DFT results

crystal & symmetry & case & theory & remark & result & measured \\
\hline
Mg1 Sb2 Si1 & Pna2$_{1}$, orthorhombic & - & GGA-PBEsol & doubtful & mean clamped-ion dielectric constant 12.93; n$_{∞}$ (orientational average) 3.596 & - \\
wurtzite GaN & - & +2.4% biaxial strain in the (11-20) plane, other dimensions held & GGA-PBE & doubtful & mean clamped-ion dielectric constant 6.437; n$_{∞}$ (orientational average) 2.537 & unstrained GaN (hexagonal, P63mc): electronic permittivity = 5.35 (298 K); unstrained GaN (wurtzite, P63mc): refractive index = 2.33 (visible range) \\
wurtzite CdS & P6$_{3}$mc, hexagonal & - & PW91+U & doubtful & mean clamped-ion dielectric constant 6.114; n$_{∞}$ (orientational average) 2.473 & electronic permittivity = 5.2, refractive index = 2.32 \\
dolomite-type SrB$_{2}$SnO$_{6}$ & - & - & LDA & - & mean clamped-ion dielectric constant 3.293; n$_{∞}$ (orientational average) 1.815; birefringence (n$_{e}$ − n$_{o}$) -0.154 & - \\
c-BN & - & at 4.5 GPa & GGA-PBEsol & - & mean clamped-ion dielectric constant 4.621; n$_{∞}$ (orientational average) 2.150; birefringence (n$_{e}$ − n$_{o}$) 0.000 & BN (F-43m) at ambient pressure: electronic permittivity = 4.5; BN (cubic, F-43m) at ambient pressure: refractive index = 2.12; BN (hexagonal layered (hBN), P63/mmc) at ambient pressure: size of the birefringence = 0.9 (single crystal, at 250 nm, optically negative, imaging spectroscopic ellipsometry) \\
Al3 B1 N4 & P$\bar{4}$3m, cubic & +1.2% biaxial strain in the (001) plane & GGA-PBE & - & mean clamped-ion dielectric constant 4.862; n$_{∞}$ (orientational average) 2.205; birefringence (n$_{e}$ − n$_{o}$) 0.000 & - \\
CuBr-IV & - & +1.5% biaxial strain in the (001) plane & PBE+D4 & doubtful: the cell may not be fully relaxed & mean clamped-ion dielectric constant 5.491; n$_{∞}$ (orientational average) 2.343 & unstrained CuBr (F-43m): electronic permittivity = 4.062, refractive index = 2.116 (at 589 nm, 298 K) \\
Hf1 O4 Si1 & F$\bar{4}$3m, cubic & -2.25% biaxial strain in the (001) plane & GGA-PBEsol & - & mean clamped-ion dielectric constant 2.238; n$_{∞}$ (orientational average) 1.496; birefringence (n$_{e}$ − n$_{o}$) 0.027 & unstrained Hf1 O4 Si1 (phase not stated): electronic permittivity = 3.8 \\